SiS2 [P21/c] by HSE06 => calculated band gap 4.1 eV
GeSb2B6N6Te [P3] by rev-vdW-DF2 => calculated band gap 0.3 eV
Tc7V [P-6m2] by r2SCAN => calculated band gap 0.0 eV
Be2GeSiN4 [Pmn21] by HSE06 => calculated band gap 5.9 eV
Ga2Y4BaTe4 [P63/mmc] by r2SCAN => calculated band gap 0.0 eV
BiS2 [C2/m] by HSE06 => calculated band gap 1.7 eV [lab value: BiS2 (monoclinic high-pressure phase, C2/m): band gap 1.1 eV (powder, UV-Vis-NIR spectroscopy)]
SnZnAg2O4 [P2/m] by HSE06 => calculated band gap 1.6 eV
Bi2O3 [C2/m] by r2SCANh => calculated band gap 2.0 eV [lab value: Bi2O3 (α, monoclinic, P21/c): band gap 2.85 eV]